DFT results

## Be$_{2}$Ir$_{4}$GaAl in No. 166, (0001) biaxial strain, ε$_{∥}$ = +1.6%, ε$_{⊥}$ = 0
LAK results
density of states within about 0.2 eV of the Fermi energy: 0.225 states/eV per atom

## CSi$_{3}$ in No. 156, [0001]–[1-100] shear strain: +1.8%
LDA results
density of states within about 0.2 eV of the Fermi energy: 0.227 states/eV per atom
Fermi velocity averaged over the Fermi surface: 5.496 10⁵ m/s
strain energy per atom: 1.004 meV per atom
stress in shear: 1.268 GPa

## TiPtSe$_{2}$Te$_{2}$, isolated sheet
WC results
density of states within about 0.2 eV of the Fermi energy: 0.361 states/eV per atom

## IrRh2NiAl4 in Pmm2
r²SCAN results
density of states within about 0.2 eV of the Fermi energy: 0.386 states/eV per atom

## NbReSe2Te2 in P2/m
r2SCAN+rVV10 results
density of states within about 0.2 eV of the Fermi energy: 0.384 states/eV per atom

## Mn$_{6}$Co$_{2}$CN in No. 123
TPSS results
density of states within about 0.2 eV of the Fermi energy: 0.700 states/eV per atom
spin polarisation of the electronic states near the Fermi level: -34.80 %
highest spin magnetic moment among all atomic sites: 2.633 μ_B

## SnSTe in No. 11
LDA results
density of states within about 0.2 eV of the Fermi energy: 0.243 states/eV per atom

## B33 HfNi in Cmcm
r²SCAN results
density of states within about 0.2 eV of the Fermi energy: 0.572 states/eV per atom
Fermi velocity averaged over the Fermi surface: 3.688 10⁵ m/s
melting temperature: 1706 K
measured: HfNi (Pm-3m): melting point 1803 K (thermal analysis)

## Ru$_{2}$Co$_{3}$Ni$_{3}$ in No. 115, in the Fe$_{2}$Co$_{3}$Ni$_{3}$ lattice
GGA-PBEsol results
density of states within about 0.2 eV of the Fermi energy: 1.501 states/eV per atom
spin polarisation of the electronic states near the Fermi level: -7.56 %
highest spin magnetic moment among all atomic sites: 1.004 μ_B

## AlNbRu6 in P4/mmm, +3.6% biaxial strain in the (001) plane, other dimensions held
GGA-PBEsol results
density of states within about 0.2 eV of the Fermi energy: 1.459 states/eV per atom
strain energy per atom: 61.48 meV per atom
avg. in-plane stress (+ = tension): 18.00 GPa

## VNbCN in No. 123
revTPSS results
density of states within about 0.2 eV of the Fermi energy: 0.541 states/eV per atom
Fermi velocity averaged over the Fermi surface: 5.297 10⁵ m/s

## NiPd in No. 187
LAK results
density of states within about 0.2 eV of the Fermi energy: 1.021 states/eV per atom
Fermi velocity averaged over the Fermi surface: 3.032 10⁵ m/s
spin polarisation of the electronic states near the Fermi level: -76.37 %
highest spin magnetic moment among all atomic sites: 1.025 μ_B

## NbNi3 in Pmmn
LDA (VWN) results
density of states within about 0.2 eV of the Fermi energy: 0.652 states/eV per atom

## YTe in No. 187
GGA-PBEsol results
density of states within about 0.2 eV of the Fermi energy: 1.351 states/eV per atom
Fermi velocity averaged over the Fermi surface: 2.686 10⁵ m/s

## 1T-TiSe2 in P-3m1
GGA-PBE results
density of states within about 0.2 eV of the Fermi energy: 0.312 states/eV per atom
Fermi velocity averaged over the Fermi surface: 4.168 10⁵ m/s

## NbSnS$_{4}$, isolated sheet
r²SCAN results
density of states within about 0.2 eV of the Fermi energy: 0.435 states/eV per atom

## ordered W$_{0.5}$Mo$_{0.5}$N in No. 187, [11-20]–[0001] shear strain: +1.8%
GGA-PBEsol results
density of states within about 0.2 eV of the Fermi energy: 0.445 states/eV per atom

## In$_{4}$NP$_{2}$Sb in No. 115, [001]–[100] shear strain: +4.5%
GGA-PBEsol results
remark: doubtful
density of states within about 0.2 eV of the Fermi energy: 0.090 states/eV per atom

## SrCu$_{2}$O$_{3}$ in No. 65, -1.2% biaxial strain parallel to (010)
r²SCAN results
density of states within about 0.2 eV of the Fermi energy: 0.307 states/eV per atom
strain energy per atom: 2.457 meV per atom
avg. in-plane stress (+ = tension): -2.170 GPa

## VSn$_{2}$ in No. 181, uniaxially strained by +2.4% along [0001]
PW91 results
density of states within about 0.2 eV of the Fermi energy: 0.678 states/eV per atom
spin polarisation of the electronic states near the Fermi level: 27.73 %
highest spin magnetic moment among all atomic sites: 0.685 μ_B

## InSn in No. 194
revPBE results
density of states within about 0.2 eV of the Fermi energy: 0.524 states/eV per atom

## WVO$_{4}$ in No. 65
r²SCAN results
density of states within about 0.2 eV of the Fermi energy: 0.289 states/eV per atom
spin polarisation of the electronic states near the Fermi level: 74.29 %
highest spin magnetic moment among all atomic sites: 1.797 μ_B

## gamma′-Fe$_{2}$Ni$_{2}$N, (001) biaxial strain, ε$_{∥}$ = +2.4%, ε$_{⊥}$ = 0
GGA-PBE results
density of states within about 0.2 eV of the Fermi energy: 0.911 states/eV per atom
spin polarisation of the electronic states near the Fermi level: -65.93 %
highest spin magnetic moment among all atomic sites: 2.790 μ_B
strain energy per atom: 17.15 meV per atom
avg. in-plane stress (+ = tension): 9.989 GPa

## ordered TiSi$_{0.5}$Ge$_{0.5}$ in No. 47, -3% [001] uniaxial strain, lateral dimensions fixed
GGA-PBEsol results
density of states within about 0.2 eV of the Fermi energy: 0.570 states/eV per atom
strain energy per atom: 5.591 meV per atom
axial stress under uniaxial loading (tensile positive): -3.991 GPa